UGeSe (I4/mmm): calculated and measured properties

Volume. Calculations give 22.61 Å³/atom with r2SCAN meta-GGA, 20.38 Å³/atom with DFT (PBEsol), 19.91 Å³/atom with DFT-LDA, 22.19 Å³/atom with HSE06 hybrid DFT, 21.62 Å³/atom with MACE-MPA-0 (machine-learned potential) and 21.58 Å³/atom with PET-OMat-S (machine-learned potential). Experiment gives 21.87 Å³/atom (diffraction).

Lattice constant c. Calculations give 16.05 Å with DFT (PBEsol). Experiment gives 16.969 Å (diffraction) and 16.966 Å (UGeTe type, X-ray powder diffraction).

Lattice constant a. Calculations give 3.902 Å with DFT (PBEsol). In the lab it is 3.933 Å (UGeTe type, X-ray powder diffraction), 3.932 Å (UGeTe type) and 3.932 Å (diffraction).